Calculated properties

## GaInAsBi (space group R3m, no. 160)
PET-OMAD-S (machine-learned potential) results
remark: without LO-TO splitting
top optical phonon: 228 cm-1

## ordered InP0.5As0.5 (space group P-4m2, no. 115), +2.25% axial strain along [001] at fixed cross-section
GFN1-xTB (tight binding) results
remark: without LO-TO splitting
top optical phonon: 313 cm-1

## NiWO4 (space group P2/c), +2% uniaxial strain along [100]
PBEsol results
remark: not the ground state; without LO-TO splitting
top optical phonon: 822 cm-1
measured: unstrained NiWO4 (wolframite, monoclinic, P2/c): highest zone-centre phonon = 891 cm⁻¹ (powder, Raman)

## RuNi3Ge4 (space group Pm, no. 6)
SevenNet-0 (machine-learned potential) results
remark: doubtful: it relaxed to a cell whose proportions differ from the given one's by over 8%; without LO-TO splitting
top optical phonon: 240 cm-1